Calculated properties

compound  space group  case  observed  method  remark  result
Ti2SiC  P63/mmc  (10-10) surface  -  PBEsol  -  surface energy σ 2.1 J/m²
H-phase Ti₂CS  -  -  bulk modulus = 145 GPa (sound velocities)  r2SCAN  -  compression modulus 189 GPa
triclinic Ca₅Al₂Si₃O₁₄  P1, No. 1  (110) facet  -  r2SCAN  -  surface energy σ 1.2 J/m²
LaPdIn2  Cmcm  (170) surface  -  r2SCAN  -  surface energy σ 0.9 J/m²
cubic PoO₂  Fm-3m, No. 225  -  formation enthalpy = -60 kcal/mol, or -0.867 eV/atom (298 K)  HSE06  -  formation energy from the elements -0.8 eV/atom
orthorhombic NaLiTe  Pnma, No. 62  -  volume = 25.07 Å³/atom (diffraction)  HSE06+D3  -  average volume per atom 22 Å3/atom
tetragonal La₂Cu₅Ga₃  P4mm, No. 99  -  -  r2SCAN  -  formation energy from the elements -0.4 eV/atom
rhombohedral ordered PbTe₀.₅Se₀.₅  R-3m, No. 166  -  -  r²SCAN+rVV10  -  modulus of elasticity in shear 29 GPa; E-modulus 72 GPa
rhombohedral Lu₂ScNi₉  R3m, No. 160  (11-23) facet  -  r2SCAN  -  surface energy σ 2.2 J/m²
orthorhombic Cd₄OS₃  Pmn2₁, No. 31  Cu substituting for Cd (CuCd)  -  r²SCAN, against HSE06's band edges  -  donor level below the CBM 1.25 eV; acceptor CTL w.r.t. VBM 1.43 eV; energy separation between the deepest defect level and the nearest band edge 0.52 eV
MoNi5  C2/m  -  -  r2SCAN  -  average volume per atom 11 Å3/atom
monoclinic K₂Sn₂Se₅  C2/c, No. 15  -  -  r²SCAN+rVV10  -  average volume per atom 30 Å3/atom
tetragonal ThIrPt₂B  P4mm, No. 99  -  -  r2SCAN  -  average volume per atom 16 Å3/atom
orthorhombic Cs₂HfO₃  Cmcm, No. 63  (110) facet  -  r2SCAN  -  surface energy σ 0.3 J/m²
Y5Ge4  Cmce  -  -  r2SCAN  -  net magnetization 0.0 μB/atom
rhombohedral ordered In₀.₅Ga₀.₅O  R-3m, No. 166  -  -  r2SCAN  -  average volume per atom 13 Å3/atom
Ti2VO4  Fdd2  -  -  r²SCAN+U  -  theoretical minimum direct band gap 0.74 eV
tetragonal Mn₃Co₄Ga  I4/mmm, No. 139  (100) facet, slab: large  -  r2SCAN  -  C adsorption energy (r2SCAN) 1.076 eV
Fe7InN2  Fm-3m  interstitial P  -  r2SCAN  with the framework broken  binding energy Eb of one inserted P atom -2.07 eV
cubic Co₁₀GaB₃  Fm-3m, No. 225  dilute Mo solute  -  r2SCAN  -  Mo solution enthalpy -0.53 eV; dissolution energy of molybdenum at saturation 0.05 eV; misfit volume of Mo 0.5 Å^3
orthorhombic Lu₂Ir₃Si₅  Ibam, No. 72  -  -  r2SCAN  -  formation energy from the elements -1.0 eV/atom
Hf2V2C3  C2/m  (201) surface  -  r2SCAN  -  surface energy σ 2.5 J/m²
Ni3SiH  Pm-3m  -  -  r2SCAN  -  theoretical energy band gap 0.0 eV
monoclinic Ag₂VO₂(PO₄)  C2/m, No. 12  -  volume = 12.33 Å³/atom (diffraction)  r2SCAN  -  average volume per atom 12 Å3/atom
tetragonal Sc₂Au₂Sn  P4/mbm, No. 127  (201) facet  -  r2SCAN  -  surface energy σ 1.1 J/m²
orthorhombic K₂Se₃  Cmc2₁, No. 36  -  -  r²SCAN+rVV10  -  net magnetization 0.0 μB/atom
Pr3GaO6  Cmc21  -  -  TASK  4f levels left out  theoretical min. direct gap minus Eg (TASK mGGA) 0.15 eV
triclinic La₂₇Pt₁₇Sn  P1, No. 1  (101) facet  -  r2SCAN  -  surface energy σ 0.8 J/m²
orthorhombic LiSi₂N₃  Cmc2₁, No. 36  (110) facet  -  HSE06, as a correction to r²SCAN+rVV10  -  HSE06-calculated ionization energy (IE) 6.31 eV; depth of the HSE06 conduction band edge below the vacuum level at the most stable surface -0.19 eV
monoclinic Sc₅TaN₆  C2/m, No. 12  Zn at an interstitial site (Znᵢ)  -  r2SCAN  -  binding energy Eb of one inserted Zn atom -7.96 eV; voltage on addition of one Zn atom -3.98 V; excess volume of the cell with one added Zn atom over the pristine cell 18.1 Å^3; change in total magnetic moment of the cell on adding one Zn atom 0.00 μB
triclinic ordered BeSn₀.₈₇₅Si₀.₁₂₅As₁.₅P₀.₅  P1, No. 1  (001) facet  -  r2SCAN  may be polar  surface energy σ 0.9 J/m²
hexagonal Tl₃(CO₃)F  P6₃/m, No. 176  -  -  r2SCAN  -  D_calc 7.82 g cm⁻³; energy relative to the most stable decomposition products 6 meV per atom; cohesive energy (E_coh) 4.29 eV/atom